When PdPbF6 [R-3] (+1% biaxial strain in the (0001) plane) is calculated with DFT-r2SCAN (remark: doubtful: two programs disagree under PBEsol), the lattice constant a is 5.362 Å. We ran DFT-HSE06 on MgLa2GeO6 [R-3] and found that its lattice constant a is 5.514 Å, its lattice constant c is 13.29 Å, its density is 6.701 g/cm³ and its mean distance to the nearest neighbour is 2.013 Å. We ran r2SCAN+D3(BJ) on VN2S6 [R3] and found that its lattice constant a is 5.519 Å, its lattice constant c is 17.61 Å, its density is 2.909 g/cm³, its mean distance to the nearest neighbour is 1.765 Å, its shortest distance from V to its first shell of neighbours is 2.307 Å and its longest distance from V to its first shell of neighbours is 2.314 Å. When SrNiSi [P4/nmm] is calculated with DFT-r2SCAN, the lattice constant a is 3.984 Å, the lattice constant c is 8.896 Å, the density is 4.102 g/cm³, the mean distance to the nearest neighbour is 2.588 Å, the shortest distance from Sr to its first shell of neighbours is 3.209 Å and the longest distance from Sr to its first shell of neighbours is 3.307 Å. When TaRuFe4 [F-43m] is calculated with DFT-r2SCAN, the lattice constant a is 6.789 Å, the density is 10.73 g/cm³ and the mean distance to the nearest neighbour is 2.536 Å. We ran DFT-r2SCAN on Ti3Ta3C4N2 [P4mm] and found that its lattice constant a is 3.095 Å, its lattice constant c is 13.12 Å, its density is 10.07 g/cm³ and its mean distance to the nearest neighbour is 2.166 Å. We ran DFT-PBEsol on TiSiO4 [I-4] (-1% biaxial strain in the (001) plane) and found that its lattice constant a is 5.535 Å, its lattice constant c is 8.026 Å, its density is 1.890 g/cm³, its mean distance to the nearest neighbour is 1.653 Å, its shortest distance from O to its first shell of neighbours is 1.624 Å and its longest distance from O to its first shell of neighbours is 1.794 Å. When Ga2Al2P3Sb [C2] (at 6 GPa) is calculated with DFT-HSE06, the lattice constant a is 12.30 Å, the lattice constant b is 5.517 Å, the lattice constant c is 5.517 Å, the density is 4.048 g/cm³, the mean distance to the nearest neighbour is 2.352 Å and the shortest distance from Sb to its first shell of neighbours is 2.541 Å. Measurements on unstrained NbSe2 (2H, P63/mmc) find a = 3.45 Å and a density of 6.3 g/cm³. When 2H-NbSe2 (+1.5% biaxial strain in the (0001) plane) is calculated with r2SCAN+D3(BJ), the lattice constant a is 3.510 Å, the lattice constant c is 12.81 Å, the density is 6.094 g/cm³, the mean distance to the nearest neighbour is 2.610 Å, the shortest distance from Se to its first shell of neighbours is 2.610 Å and the longest distance from Se to its first shell of neighbours is 2.610 Å. As measured, ZnGeN2 (ordered orthorhombic, wurtzite-derived, Pna21) has a = 6.45, b = 5.462, c = 5.193 Å (powder X-ray diffraction, on the paper's own axes). When orthorhombic ZnGeN2 [Pna21] (+1% uniaxial strain along [100]) is calculated with DFT-r2SCAN, the lattice constant a is 5.501 Å, the lattice constant b is 6.403 Å, the lattice constant c is 5.180 Å, the density is 6.044 g/cm³, the mean distance to the nearest neighbour is 1.901 Å and the shortest distance from Zn to its first shell of neighbours is 2.027 Å. When La2PdSi3 [Pmm2] (+1% biaxial strain in the (001) plane) is calculated with DFT-r2SCAN, the lattice constant a is 4.254 Å, the lattice constant b is 4.396 Å, the lattice constant c is 7.170 Å, the density is 5.801 g/cm³, the mean distance to the nearest neighbour is 2.673 Å and the shortest distance from Pd to its first shell of neighbours is 2.397 Å. We ran DFT-r2SCAN on Mg4SSe3 [Pm-3m] and found that its lattice constant a is 5.400 Å, its density is 3.861 g/cm³, its mean distance to the nearest neighbour is 2.700 Å, its shortest distance from S to its first shell of neighbours is 2.700 Å and its longest distance from S to its first shell of neighbours is 2.700 Å.